[GW (G0W0 from PBE)] aluminum arsenide (AlAs), +2% biaxial strain in the (111) plane: calculated band gap = 1.91 eV [expt.: unstrained AlAs (F-43m): band gap 2.16 eV (298 K)]
[DFT-LDA] TiSiO4 (space group P-421m): calculated band gap = 1.40 eV
[GW (G0W0 from PBE)] ordered In0.5Al0.5N (space group R-3m, #166): calculated band gap = 2.91 eV [expt.: In0.5Al0.5N (alloy, wurtzite, P63mc): optical gap 2.56 eV (film, sputtered on sapphire, degenerate n-type 10^20-10^21 cm-3, Burstein-Moss shifted)]
[optB86b-vdW] tetragonal perovskite BaTiO3: calculated band gap = 1.83 eV [expt.: band gap 3.3 eV (tetragonal)]
[DFT (PBE)] zirconium titanium nitride (ZrTi2N3) (space group Immm, #71), -2% biaxial strain in the (001) plane: calculated band gap = 0.00 eV
[r2SCAN+rVV10] ordered ReS0.5Se1.5 (space group P3m1, #156): calculated band gap = 0.00 eV
[GFN1-xTB (tight binding)] ordered W0.5Mo0.5Se2 (space group P-6m2, #187), -3.6% biaxial strain in the (0001) plane, other dimensions held (remark: doubtful: it relaxed to a cell whose proportions differ from the given one's by over 8%): calculated band gap = 1.02 eV [expt.: W0.5Mo0.5Se2 (monolayer, P63/mmc): optical gap 1.63 eV (monolayer, 12 K, photoluminescence)]
[DFT (PBEsol)] PdCoOS (space group R3m, #160), +2.4% uniaxial strain along [0001]: calculated band gap = 0.00 eV
[r2SCAN meta-GGA] manganese ruthenium platinum phosphide (Mn2RuPtP2) (space group Pmn2_1, #31): calculated band gap = 0.00 eV
[DFT-LDA] TiSe2, sheet, on the lattice of SnSe2: calculated band gap = 0.19 eV
[HSE06@PBE] TaSbO5 (space group Pm, #6): calculated band gap = 3.04 eV
[DFT (PBEsol)] ZrPtS2Se2 (space group Pm, #6), on the lattice of TiPtS2Se2 (remark: doubtful: the gap is so narrow that the bands may be crossed or inverted): calculated band gap = 0.03 eV